HSE06 with spin-orbit coupling run on β-KBiSe2, r2SCAN+rVV10 optimized structure finished: calculated bandgap energy = 1.17 eV; vs observed: optical gap = 1.09 eV (at room temperature, by diffuse reflectance, on a powder)
PBE0 run on szomolnokite (FeSO4·H2O) (C2/c) finished: calculated bandgap energy = 5.16 eV
PBEsol run on marcasite-type ruthenium diphosphide (Pnnm) finished: calculated bandgap energy = 0.47 eV; vs observed: optical gap = 0.8 eV (300 K, direct)
HSEsol run on HoPO4 (holmium phosphate) (I41/amd) (remark: 4f levels left out) finished: calculated bandgap energy = 8.08 eV
CAM-B3LYP run on MgIn2S4 (Imma), on the r2SCAN structure finished: calculated bandgap energy = 4.55 eV
B3LYP run on hexagonal terbium indate (P63cm), based on the r2SCAN crystal structure (remark: 4f levels left out) finished: calculated bandgap energy = 3.88 eV
PBE run on FeSO4 (ferrous sulfate) (Pnma) finished: calculated bandgap energy = 0.32 eV
HSE06 run on Ba4B11O20F (Cmc21), based on the r2SCAN crystal structure finished: calculated bandgap energy = 6.69 eV